First-principles data

cubic cadmium sulfide in F-43m, biaxial ε_∥ = -1.5%, (001) plane | DFT (PBE) | calculated E_gap 1.02 eV; vs experiment: unstrained CdS (sphalerite, F-43m): band gap 2.42 eV (298 K)
zinc-blende GaP in F-43m | r2SCAN meta-GGA | volume per atom 20.6 Å³/atom; vs experiment: volume 20.24 Å³/atom (diffraction)
monoclinic ordered GeSe0.5Te0.5 in Cm, biaxial ε_∥ = +2%, (010) plane | GW (G₀W₀@PBE) | calculated E_gap 0.54 eV
monoclinic ordered InP0.8As0.2 in Cm | GFN1-xTB (tight binding) | Debye temperature Θ_D from the average sound velocity 245.1 K